Calculated properties

Task: estimate the r2SCAN result for Y3InN (Pm-3m, No. 221).
Answer: volume per atom 22.2 Å^3/atom

Task: estimate the r²SCAN+U result for nickel perrhenate (P213, No. 198).
Answer: volume per atom 16.3 Å^3/atom

Task: estimate the r2SCAN result for Y2Hf3Te2 (I4/mmm, No. 139).
Answer: volume per atom 25.6 Å^3/atom

Task: estimate the r2SCAN result for RbLa3Hf4Sb2Te2O24 (P1, No. 1).
Answer: volume per atom 13.6 Å^3/atom

Q: What does r2SCAN give for FeNi8Ga3 (Immm)?
A: The volume per atom is 11.2 Å^3/atom.

Q: What does r2SCAN give for Ta2CdC (P-3m1, No. 164)?
A: The volume per atom is 15.5 Å^3/atom.

Measurements on Zn2TiO4 (P4322) find a volume of 10.81 Å³/atom (diffraction).
Q: What does HSE06 give for zinc orthotitanate (Imma, No. 74)?
A: The volume per atom is 10.8 Å^3/atom.

Q: What does r²SCAN+U give for ZnMo2O4 (Pbcm, No. 57)?
A: The volume per atom is 12.3 Å^3/atom.